First-principles data

With HSE06, we obtain for monoclinic Nb1 S4 Sc1 [P2/c] a heat of formation of -1.31 eV atom⁻¹.

Calculations on hexagonal Mg1 O3 Zn2 [P63mc] with r²SCAN yield a softest optical mode frequency at q = 0 (negative if unstable) of 56.65 1/cm, an orientation-averaged phonon thermal conductivity at 300 K of 34.93 W m-1 K-1, a lattice thermal conductivity κ⊥ (normal to c) at 300 K of 40.16 W m-1 K-1, a c-axis lattice thermal conductivity at 300 K of 24.47 W m-1 K-1 and an average lattice thermal conductivity of the isotopically pure crystal at 300 K of 37.87 W m-1 K-1.

Calculations on orthorhombic Al2 Ga2 P1 Sb3 [Fmm2] with LDA yield a V/N of 26.1 Å^3/atom.

With PBEsol, we obtain for orthorhombic Ag1 Pd3 [Pmm2] an electron-phonon mass enhancement parameter λ of 0.317 and a mean free path of electrons at 300 K of 6.673 nm.

Calculations on CsLaS2 [R-3m] (on the lattice of CsErS2) with PBEsol yield a calculated minimum vertical band gap of 2.059 eV.

Calculations on orthorhombic Mg1 Rh1 Zn1 [Amm2] (+3% equibiaxial strain in (100), other strain components zero) with r²SCAN+rVV10 yield a N(E) within ~0.2 eV of EF of 0.254 states/eV per atom.

Calculations on CuAu2Zn [I-4m2] with PBEsol yield a bulk elastic modulus of 157 GPa.

Calculations on CdCu2O3 [Pmmn] with HSE06 yield a V/N of 12.0 Å^3/atom.

Calculations on rhombohedral Mo1 O12 Y6 [R-3] (+4.5% [11-20]/[1-100] shear strain) with DD-RSH-CAM+SOC yield a calculated energy gap of 4.76 eV.

With optB88-vdW, we obtain for ScRuZn2 [I4/mmm] (on the lattice of YRuZn2) a N(E) within ~0.2 eV of EF of 0.472 states/eV per atom and an average Fermi velocity of 5.221 10⁵ m/s.

Calculations on trigonal Ag1 Al3 Ti2 [P3m1] with PET-OMat-S (machine-learned potential) yield a V/N of 17.0 Å^3/atom.

With rSCAN, we obtain for TaZr2W3C3 [P3m1] a N(E) within ~0.2 eV of EF of 0.411 states/eV per atom.

With HSE06, we obtain for trigonal N2 Sc3 [P-3m1] ((0001) in-plane biaxial strain of +0.5%) a softest optical mode frequency at q = 0 (negative if unstable) of 153.3 1/cm.

With r²SCAN, we obtain for Ba2OTe [P4/nmm] (remark: without LO-TO splitting) a highest optical phonon frequency at Γ of 372 1/cm.

With LDA, we obtain for rhombohedral Cl6 Lu1 Rb3 [R-3] a V/N of 31.1 Å^3/atom.

Calculations on rhombohedral F6 Ni1 Sr1 [R-3m] ((11-20) in-plane biaxial strain of -1.5%) with r²SCAN yield a softest optical mode frequency at q = 0 (negative if unstable) of -52.47 1/cm, an average high-frequency dielectric constant of 3.033 and an isotropically averaged refractive index n(λ → ∞) of 1.742.

With SCAN+rVV10, we obtain for CuPt-ordered InAlP2 [R3m] ((0001) in-plane biaxial strain of -1%) a strain-induced change in total energy of 2.752 meV/atom and an average in-plane stress (tensile positive) of -1.795 GPa.

Calculations on trigonal Si1 Zn2 [P-3m1] with PBEsol yield a heat of formation of 0.18 eV atom⁻¹.

With TM, we obtain for orthorhombic Ag1 Ti1 [Pmma] a V/N of 16.8 Å^3/atom. Measurements on Ag1 Ti1 (P4/mmm) find a volume of 17.17 Å³/atom (diffraction).

With r²SCAN, we obtain for monoclinic Br2 Ca1 Cl4 Sb1 Tl1 [C2] a ρ of 3.611 g/cm^3, a mean nearest-neighbour distance of 2.769 Å, a lattice parameter along the a axis of 7.209 Å, a lattice parameter b of 12.27 Å, a c-axis length of 6.950 Å and an angle β between the conventional lattice vectors a and c of 92.06 degrees.

Calculations on cubic Al3 As4 In1 [P-43m] (uniaxial strain ∥ [001]: -0.8%) with r²SCAN (remark: without LO-TO splitting) yield a highest optical phonon frequency at Γ of 371 1/cm.

With PBEsol, we obtain for monoclinic Hf1 V4 [C2/m] (remark: without LO-TO splitting) a highest optical phonon frequency at Γ of 243 1/cm.

With HISS, we obtain for cubic Ag1 La1 Zn2 [F-43m] (cell parameters taken from ScAgZn2) a calculated energy gap of 0.00 eV.

Calculations on cubic P1 V3 [Pm-3n] with TM yield a calculated energy gap of 0.00 eV.